DFT results

cassiterite (tin dioxide), Si_Sn, charge +1, spin 1/2, about C2v symmetry, nucleus: Si with 5 O at 1.74 to 1.82 Å, part of the defect, 2.13 Å from the atom with the most spin / HSE (remark: the isotropic part lacks core polarization) / isotropic ²⁹Si hyperfine coupling a: 9.57 MHz / axial ²⁹Si hyperfine coupling b (A∥ = a + 2b): -0.38 MHz
clean C54 TiSi2(001) surface, O atom (bonded to 2 Si and Ti of the surface) of reacted O2 (split into 2 × O (on Si and Ti)), coverage 0.64 per nm² / r2SCAN ΔSCF on r2SCAN+rVV10 geometries (remark: its lab check passed, but had no case like this; the thin slab distorts; the surface is metastable, as it has a lower form; other products may be lower) / core-level O 1s binding energy (from the Fermi level, calibrated to one measured line): 531.43 eV
Ga-Zn-O in the amorphous phase (Ga:Zn at. ratio 1:2), Zn atom (bonded to 4 O; 3.14 Å from the defect) at an O vacancy holding one H (charge +1; as H on metal; the missing O was bonded to 1 Ga and 3 Zn; nearest metals Ga at 1.8 Å, Zn at 1.9 Å, Zn at 2.4 Å, Zn at 3.0 Å and Zn at 3.2 Å) / HSE06 on r2SCAN geometries (remark: such values missed their lab check; a learned potential made the glass) / quadrupole coupling C_Q of ⁶⁷Zn: -25.9 MHz
clean Si(001)-(2×1) with one subsurface Ge atom just below the reaction site, reaction GeH4(g) → GeH3* + H* (dissociative adsorption) at the two atoms of one dimer (bare Si and bare Si), 2.36 nm² cell / HSE06-D3(BJ)//r2SCAN+rVV10 (remark: r2SCAN+rVV10 missed its lab check on barriers) / activation barrier (from the adsorbed state): 0.33 eV / transition-state energy (relative to the separated reactants): -0.22 eV / reverse barrier: 2.25 eV
diffusion of the Al vacancy in bulk CoAl / RPBE (remark: the same calculation in r2SCAN missed its lab check; not relaxed in its magnetic state; a lower path may exist) / migration barrier: 2.21 eV
hydroxylated anatase TiO2(001), with 4.7 terminal OH per nm², reaction O-H* + InMe3 → O-InMe2* + CH4 (first ligand exchange), 1.28 nm² cell / transition-state theory on rev-vdW-DF2//r2SCAN+rVV10 (remark: r2SCAN+rVV10 missed its lab check on barriers) / log10 of the rate constant of crossing the barrier in s⁻¹ (from the adsorbed state, 400 °C): 11.4
bond scission of adsorbed SiFCH3 that gives CH3* and SiF* on the Si-terminated (10-12) surface of TaSi2 / harmonic transition-state theory on RPBE//rev-vdW-DF2 (remark: the barrier may be too low, as DFT didn't follow the whole path) / log10 of the forward rate constant in s⁻¹ (200 °C): -0.2 / log10 of the forward rate constant in s⁻¹ (300 °C): 1.9 / log10 of the forward rate constant in s⁻¹ (400 °C): 3.4 / log10 of the backward rate constant in s⁻¹ (300 °C, per site at unit coverages): 2.0
gas-phase ligand exchange MoH2Cp2 + SiH2Cl2 → MoHCp2Cl + SiH3Cl / r2SCAN-D4//ωB97X-D3(BJ) (remark: not checked against measurements) / activation enthalpy at 298 K (from separated reactants, singlet path): 126.0 kJ/mol
diamond (carbon), V_C, net spin 1 μB at charge +1 and 0 μB at charge 0 / HISS (remark: the spin is unsure; may be a broken-symmetry spin state; such values missed their lab check) / emission width at 0 K (electron capture at charge +1): 0.26 eV / emission width at 0 K (hole capture at charge 0): 0.26 eV
sapphire (alumina), Na_Al, in its lowest form at each charge / HSE (remark: the supercell may bias an open shell's anisotropy; not checked against measurements) / change in formation energy at a hydrostatic volume change of -1.5% (charge 0): 232 meV / change in formation energy at a hydrostatic volume change of +1.5% (charge 0): -235 meV / change in formation energy at -2% biaxial strain in the (001) plane (charge 0): 391 meV / change in formation energy at +2% biaxial strain in the (001) plane (charge 0): -456 meV / change in formation energy at -1% strain under uniaxial stress along [100] in the most favourable orientation (charge 0): 41 meV / change in formation energy at +1% strain under uniaxial stress along [100] in the most favourable orientation (charge 0): -98 meV
iridium monosilicide (IrSi) in Pnma, (011) slab, outer planes as cut: Ir2/Si2/Si2/Ir2 at depths of 0.0/0.8/1.9/2.7 Å, axes: 5.6 × 3.3 × 6.3 Å / RPBE//rev-vdW-DF2 (remark: not checked against measurements) / work function: 4.54 eV; vs lab value: IrSi (Pnma): work function = 5.08 eV (photoemission in UHV)
interstitial H in amorphous In-Ga-Zn oxide (In:Ga:Zn = 3:1:2), 168-atom sample no. 3 / HISS (remark: a learned potential made the glass; not checked against measurements) / transition level below conduction band (+1/-1, between each charge's most stable site, counting only the hydride at -1): -0.73 eV / transition level below conduction band (+1/-1, between each charge's most stable site): -0.61 eV
the reaction Ru(C6H6)(chd)* → Ru(chd)* + C6H6* on Ru(0001) precovered with 7.5 O per nm², 1.59 nm² cell, chd: 1,3-cyclohexadiene / RPBE//rev-vdW-DF2 (remark: any barrier to entering the layer is left out; DFT didn't follow the whole path; the saddle is mainly another motion than the bond's breaking) / energy of the transition state relative to the gas-phase reactant: 1.86 eV
amorphous HfO2 with 6.7 OH per nm², N atom (bonded to 2 H and N; accepting an H bond from O, donating an H bond to O) of intact adsorbed N2H4, coverage 0.84 per nm² / r2SCAN on r2SCAN+rVV10 geometries (remark: one small patch, and a learned potential made the glass) / Bader charge of N (ground state): -0.82 e / Bader charge of N (with the core hole, counting its charge): -0.91 e / adsorbate's gain of Bader electrons with the core hole (which overstates the charge transfer): 0.18
periclase (magnesium oxide), P_i, charge +3, no free-carrier scattering, 1e20 defects/cm³ / HSE06 (partly with r2SCAN force constants) + T-matrix and Boltzmann transport (remark: the same calculation in r2SCAN missed its lab check on dopants that give free carriers; the defect's scattering is probably a little low) / lattice thermal conductivity at 300 K (free paths limited by boundaries to 20 nm): 12.8 W/(m K) / lattice thermal conductivity at 300 K (free paths limited by boundaries to 100 nm): 17.9 W/(m K) / lattice thermal conductivity at 300 K (free paths limited by boundaries to 1000 nm): 23.4 W/(m K)
antipolar orthorhombic HfO2 (space group Pbca) in which gadolinium and scandium substitute for 3.12% and 3.12% of the cations, respectively, and 1.56% of the oxygen sites are left empty to compensate, stress-free, one quasi-random Hf30GdScO63 cell / r²SCAN (remark: not checked against measurements) / energy relative to the polar Pca21 phase: -14.1 meV per formula unit
the gas-phase dissociation CoCl2(NMe3)⁻ → CoCl2⁻ + NMe3 / ωB97M-V//ωB97X-D3(BJ) (remark: not checked against measurements) / dissociation energy at 0 K: 0.22 eV
O-site F in amorphous Ga-Zn mixed oxide ([Ga]:[Zn] = 1:1), charge -1, as a fluoride ion, with two electrons trapped near it, with F bonded to Ga at 1.83 Å / r²SCAN (remark: a learned potential made the glass) / highest harmonic wavenumber of the defect's atoms, with the host held: 465 cm-1 / Bader charge of that F: -0.80 e
Si (Fd-3m) with C on 1.56% of the Si sites (7.7×10²⁰ cm⁻³), periodic array of neutral dopants, at the undoped r2SCAN lattice, no spin-orbit coupling / HSE06 on r2SCAN geometries (remark: not checked against measurements) / dopant scattering potential for electrons (rms matrix element times cell volume, between states 0.58 Å⁻¹ apart and 0.04 eV from the band edge): 25 eV Å³
cubic scandium oxide, V_O, in its lowest form at each charge / HSE (remark: the supercell may bias an open shell's anisotropy; not checked against measurements) / slope of the formation energy with tensile biaxial strain in the (001) plane (charge +1, Fermi level at the valence band top, minimum over orientations): -10 meV/% / slope of the formation energy with tensile biaxial strain in the (001) plane (charge +1, Fermi level at the valence band top, maximum over orientations): -6 meV/% / slope of the formation energy with tensile strain under uniaxial stress along [110] (charge +1, Fermi level at the valence band top, minimum over orientations): -21 meV/% / slope of the formation energy with tensile strain under uniaxial stress along [110] (charge +1, Fermi level at the valence band top, maximum over orientations): 13 meV/%
Si in P63/mmc, I3 (T2) stacking fault on (0001), repeated every 51 Å / HSE06 on r2SCAN geometries (remark: a shift away from the gap comes only from the repetition) / theoretical band gap narrowing: -0.022 eV / valence band edge relative to the perfect crystal's: -0.021 eV / conduction band edge relative to the perfect crystal's: 0.001 eV
SiO2 (amorphous, F coverage 4.1 nm⁻²), etch step (*O)2SiF2 + CHF3(g) → (*O)SiF3 + *OCHF2 (CHF3 breaking the Si-O back bond), at the Si that starts bonded to F at 1.56, F at 1.58, O at 1.60 and O at 1.61 Å, whose 1.61 Å bond breaks, 1.45 nm² cell / HSE06-D3(BJ)//r2SCAN+rVV10 (remark: r2SCAN+rVV10 missed its lab check on barriers; one patch of a glass that a learned potential made; one site of one small amorphous model; the surface is metastable, as it has a lower form) / activation barrier (from the adsorbed state): 2.78 eV / transition-state energy (relative to the separated reactants): 2.50 eV / reverse barrier: 2.55 eV / overall barrier (largest rise from any state to a later one): 2.78 eV
transfer of the cyclo-CH2CH2CHCHCH2CHCHCH ligand from the Rh adatom of Rh(cyclo-CH2CH2CHCHCH2CHCHCH)* to the Rh(211) surface / rev-vdW-DF2 (remark: this method missed its lab check; the barrier may be too low, as DFT didn't follow the whole path; DFT didn't follow the whole path) / activation barrier from the adsorbed reactant: 0.92 eV
gaseous trimethylindium (InMe3), C atom (bonded to 3 H and In; one of 3 alike), isolated molecule / HSE06 ΔSCF on r2SCAN+rVV10 geometries (remark: its lab check passed, but lacked some of these elements) / core-level C 1s binding energy (from the vacuum level, calibrated to one measured line): 289.39 eV / core-level C 1s binding-energy shift (relative to C bonded to 4 H in gaseous CH4): -1.45 eV
Ge dangling bond (backed by two Ge and one Si) with added H near the interface of SiO2 on relaxed Si0.25Ge0.75(001), 0.5 Å into the Si0.25Ge0.75 from interface 2 / HISS (remark: one site in one model; a lower structure may be missing; the same calculation in HSE06 missed its lab check) / passivation reaction energy (negative if exothermic) exchanging atoms with H2 molecules (Fermi level at mid-gap of Si0.25Ge0.75): -0.84 eV
cubic indium oxide, Al_In, S6-symmetric In site, charge +2, no free-carrier scattering / PBEsol (partly with r2SCAN force constants) + T-matrix and Boltzmann transport (remark: the same calculation in r2SCAN missed its lab check on dopants that give free carriers; the defect's scattering is probably a little low; rough, as an atom is too loosely held to be harmonic) / lattice thermal conductivity at 300 K (1e17 defects/cm³): 12.8 W/(m K) / lattice thermal conductivity at 300 K (1e18 defects/cm³): 12.7 W/(m K) / lattice thermal conductivity at 300 K (1e19 defects/cm³): 12.1 W/(m K) / lattice thermal conductivity at 300 K (1e20 defects/cm³): 9.11 W/(m K)
In-Zn-O in the amorphous phase (In:Zn at. ratio 1:1), O atom (bonded to 1 In and 3 Zn; to 2 In and 2 Zn without the defect; 3.82 Å from the defect) at interstitial H (charge -1; as a hydroxyl; nearest metals Zn at 2.5 Å, Zn at 2.6 Å, Zn at 2.7 Å, In at 2.8 Å and Zn at 3.0 Å) / LAK on r2SCAN geometries (remark: such values missed their lab check; a learned potential made the glass; it may ionize in a larger cell; metals trap two of the electrons, and in HSE06 such forms are almost never as stable as charge +1; includes a lasting rearrangement of the glass) / quadrupole coupling C_Q of ¹⁷O: -2.80 MHz
gas-phase reaction Si(CH3)2(N(CH3)2)2 + SiF(OSiH3)3 → SiF(CH3)2(N(CH3)2) + Si(OSiH3)3(N(CH3)2), second reactant: a molecular model of a fluoride; surface modeled: silica / ωB97X-D3(BJ) / Si-N distance (reacting bond in the first reactant): 1.73 Å / Si-N Mayer bond order (reacting bond in the first reactant): 1.09 / Hirshfeld charge on the Si in the first reactant: 0.43 e / Si-F distance (reacting bond in the second reactant): 1.58 Å / Si-F Mayer bond order (reacting bond in the second reactant): 1.22 / Hirshfeld charge on the Si at the reaction site in the second reactant: 0.63 e
β-Si3N4 (0001) facet functionalized with NH2 at 6.0/nm² and NH at 6.0/nm², In atom (in C2H6In; bonded to 2 C, and to 2 N of the surface) of the adsorbed product of the step N-H* + InMe3 → N-InMe2* + CH4, coverage 0.67 per nm² / PBEsol ΔSCF on r2SCAN+rVV10 geometries (remark: not checked against measurements; the product may have lower forms) / core-level In 3d5/2 binding-energy shift (relative to In bonded to 3 C in gaseous InMe3): -2.82 eV
In-Ga-O in the amorphous phase (In:Ga at. ratio 1:5), O atom (bonded to 1 In and 2 Ga at 1.84 to 2.21 Å), defect-free, quenched sample 2 / LAK on r2SCAN geometries (remark: such values missed their lab check; a learned potential made the glass) / quadrupole coupling C_Q of ¹⁷O: 5.18 MHz
aqueous [Mn(NH3)2(OH)(H2O)2]⁺, trigonal bipyramidal, sextet / ωB97M-V/SMD//B3LYP-D4 with no outer waters / HOMO energy: -9.051 eV / LUMO energy (may be a diffuse state): 0.545 eV / continuum solvation energy: -346.6 kJ/mol / dipole moment (about the center of mass): 11.77 D
single gas-phase pair of neutral Ne and I atoms, lowest electronic state found / scalar-relativistic r2SCAN / highest occupied orbital energy (1.8 Å apart): -5.51 eV / highest occupied orbital energy (2 Å apart): -6.49 eV / highest occupied orbital energy (2.2 Å apart): -6.70 eV / highest occupied orbital energy (2.4 Å apart): -6.80 eV / highest occupied orbital energy (2.6 Å apart): -6.87 eV / highest occupied orbital energy (2.8 Å apart): -6.92 eV